crystal & symmetry & case & method & remark & result & experimental value \\
\hline
zinc-blende aluminum arsenide(110) surface & - & - & r2SCAN meta-GGA & - & ionization potential (IP) 5.6 eV & AlAs (F-43m): ionisation energy = 6 eV \\
Ca2AlNbO6 & Fm-3m & - & DD-r²SCANH with spin-orbit coupling & - & calculated E$_{gap}$ 5.5 eV & - \\
Ag$_2$InGaTe$_2$Se$_2$ & #5 & - & HSE06 hybrid DFT & - & calculated direct gap E$_g$^dir 1.15 eV; calculated E$_{gap}$ with SO coupling 0.96 eV & - \\
Y$_3$As$_2$S & #71 & - & r2SCAN meta-GGA & - & G 59 GPa; elastic modulus (E) 145 GPa & - \\
Rb$_2$Hf$_3$Te$_6$ & #12 & - & r²SCAN+rVV10 & - & G 19 GPa; elastic modulus (E) 48 GPa & - \\
MnPd$_5$ & #65 & - & r2SCAN meta-GGA & - & density ρ 10.92 g cm⁻³; energy relative to competing phases -6 meV per atom; cohesive energy per atom 4.22 eV/atom; DOS at the Fermi level 0.71 per eV per atom & - \\
layered perovskite Li$_2$SrTa$_2$O$_7$(001) surface & #139 & - & r2SCAN meta-GGA & - & ionization potential (IP) 5.4 eV & - \\
Zr2Ag & I4/mmm & (103) surface & r²SCAN+rVV10 & - & E$_{surf}$ 1.8 J/m^2 & - \\
Y2FeAl3 & R-3m & - & r2SCAN meta-GGA & - & formation energy per atom -0.4 eV/atom & - \\
Mg2SiO4 & Pbam & - & HSE06 with spin-orbit coupling where it matters, at 300 K & - & density of states effective mass for electrons m$_{de}$ with the HSE06 hybrid functional 0.40 m_0 & - \\
CsLuZnS$_3$ & #63 & - & r²SCAN+rVV10 & - & hydrogenic donor ionization energy E$_D$ 151.97 meV; donor Bohr radius 5.2 Å; static dielectric constant for point-charge screening 9.7 & - \\
La4Ge2Bi & I-42d & - & r²SCAN+rVV10 & the magnetic order is undecided & maximum magnetic moment on an individual atom 0.06 μB; J$_s$ 0.03 T; abs(P(E$_F$)) 22 %; E(lowest non-FM order) − E(FM) 1 meV per magnetic atom & - \\
Cu2GaBSe4 & I-4 & - & HSE06 hybrid DFT & - & p-type Fermi surface complexity factor calculated with the HSE06 hybrid functional 1.2; HSE06 hole effective mass along the lightest direction 0.55 m_0; m$_h$* in the heaviest direction (HSE06) 0.76 m_0; minimum vertical separation between the two highest valence bands near the VBM (HSE06) 0.05 eV; assured N$_v$*K* for holes (HSE06) 1.2; assured valence-band density of states effective mass at the HSE06 level 0.75 m_0 & - \\
Ba$_3$Y$_2$WO$_9$ & #71 & - & the study of doping limits (r²SCAN, against HSE06's band edges) & - & p-type Fermi-level pinning energy above the valence-band maximum 1.47 eV & - \\
CuCd$_2$InSe$_4$ & #121 & - & r²SCAN+rVV10 & - & mean atomic volume 26 Å³/atom & - \\
Co$_8$Cu & #139 & - & r2SCAN meta-GGA & - & K$_0$ 205 GPa & - \\
Pb$_2$(PO$_4$)I & #14 & - & r2SCAN meta-GGA & - & G 15 GPa; elastic modulus (E) 39 GPa & - \\
ZrSi2-type hafnium disilicide(021) surface & - & - & DFT (PBEsol) & - & workfunction 4.8 eV & HfSi2 (Cmcm): work function = 4.51 eV (298 K) \\
Ba2WO5 & P1 & - & HSE06 hybrid DFT & - & calculated direct gap E$_g$^dir 4.55 eV; calculated E$_{gap}$ with SO coupling 4.34 eV; density ρ 5.70 g cm⁻³; energy relative to competing phases 84 meV per atom & Ba2WO5 (Pnma): band gap = 3.9 eV (powder, UV-vis diffuse reflectance) \\
TiVI$_6$ & #146 & - & HSE06 hybrid DFT & - & calculated direct gap E$_g$^dir 1.34 eV; calculated E$_{gap}$ with SO coupling 1.28 eV & - \\
WFe$_2$ & #194 & - & r2SCAN meta-GGA & - & mean atomic volume 13 Å³/atom & - \\
Na$_3$In$_2$Sb$_3$ & #11 & no spin & r²SCAN+rVV10 & - & density ρ 4.62 g cm⁻³; cohesive energy per atom 2.52 eV/atom & - \\
RbAgBi$_2$O$_4$ & #12 & - & HSE06 hybrid DFT & - & calculated E$_{gap}$ 3.0 eV & - \\
Cu$_9$Au$_5$(51$\bar{2}$) surface & #12 & - & r2SCAN meta-GGA & - & workfunction 4.9 eV & - \\
ScSnTe$_3$(001) surface & #11 & - & r²SCAN+rVV10 & - & workfunction 5.5 eV & - \\
Li$_2$MgPb & #225 & - & DFT (PBEsol) & - & K$_0$ 33 GPa & - \\
Mg$_4$TeSe$_2$S(114) surface & #115 & - & r²SCAN+rVV10 & - & E$_{surf}$ 0.6 J/m^2 & - \\
AlSn$_{15}$O$_{32}$ & #69 & - & B3LYP & - & density ρ 6.59 g cm⁻³; energy relative to competing phases 45 meV per atom & - \\
Bi2Ru2O7 & Fd-3m & - & r2SCAN meta-GGA & - & formation energy per atom -1.2 eV/atom & - \\
Pd$_{15}$VSe$_{32}$ & #2 & compare: elements & DFT-LDA & - & V$_{LDA}$ 18.74 Å³/atom; LDA-calculated formation enthalpy ΔH$_f$ at 0 K -0.359 eV/atom; highest LDA on-site magnetic moment 1.09 μB & - \\
TaW$_4$(100) surface & #87 & - & r2SCAN meta-GGA & - & E$_{surf}$ 3.9 J/m^2 & - \\
Ag$_{12}$GaAl$_{11}$Se$_{12}$S$_{12}$ & #1 & - & r²SCANh & - & net magnetization 0.0 Bohr magnetons per atom & - \\